{"formula": "rhombohedral NBT", "sg": "R3", "xc": "r2SCAN", "average volume per atom [Å^3/atom]": 11.8}
{"formula": "triclinic Cs2Zr3O7", "sg": "P-1", "xc": "r²SCAN+rVV10", "average volume per atom [Å^3/atom]": 18.6}
{"formula": "cubic Y3GeC", "sg": "Pm-3m", "xc": "r²SCAN+rVV10", "average volume per atom [Å^3/atom]": 22.1}
{"formula": "orthorhombic CaPbTi2O6", "sg": "Pmn2_1", "xc": "r²SCAN+rVV10", "average volume per atom [Å^3/atom]": 11.7}
{"formula": "half-Heusler CePdBi", "xc": "r²SCAN+rVV10", "average volume per atom [Å^3/atom]": 26.5}
{"formula": "InNb6Te8", "sg": "P-3", "xc": "r²SCAN+rVV10", "average volume per atom [Å^3/atom]": 24.3}
{"formula": "Na2LiCrF6", "sg": "Fm-3m", "xc": "r²SCAN+U", "average volume per atom [Å^3/atom]": 11.3}
{"formula": "cubic SrTl7", "sg": "Fm-3m", "xc": "PBEsol", "average volume per atom [Å^3/atom]": 28.8}
{"formula": "tetragonal LaIr2Sn2", "sg": "I4/mmm", "xc": "LDA", "average volume per atom [Å^3/atom]": 21.1}
{"formula": "rhombohedral KNa2AlH6", "sg": "R3", "xc": "PBEsol", "average volume per atom [Å^3/atom]": 12.1}
{"formula": "monoclinic CaZnF4", "sg": "C2/c", "xc": "r²SCAN+rVV10", "average volume per atom [Å^3/atom]": 12.3, "observed": "CaZnF4 (I41/a): volume 13.00 Å³/atom (diffraction)"}
{"formula": "HfTa15O35", "sg": "Amm2", "xc": "PBEsol", "average volume per atom [Å^3/atom]": 12.8}
{"formula": "CsGe2Br5", "sg": "Cm", "xc": "HSE06+D3", "average volume per atom [Å^3/atom]": 32.7}
{"formula": "orthorhombic titanium triselenide", "sg": "Pmmn", "xc": "r2SCAN", "average volume per atom [Å^3/atom]": 22.9}
{"formula": "tetragonal BaHfN2", "sg": "P4/nmm", "xc": "r2SCAN", "average volume per atom [Å^3/atom]": 17.9}
{"formula": "Li7NbTe2", "sg": "P4/nmm", "xc": "r2SCAN", "average volume per atom [Å^3/atom]": 21.8}